Calculations on NaCl-type MgSe with QSGW yield a theoretical band-gap energy of 3.62 eV. As measured, MgSe (zinc blende, F-43m) has a band gap of 4.05 eV (300 K).
Calculations on rhombohedral AgScO2 (R-3m) with r²SCAN yield a theoretical band-gap energy of 0.00 eV. In experiments on it, the optical gap is 3.8 eV (powder, diffuse reflectance).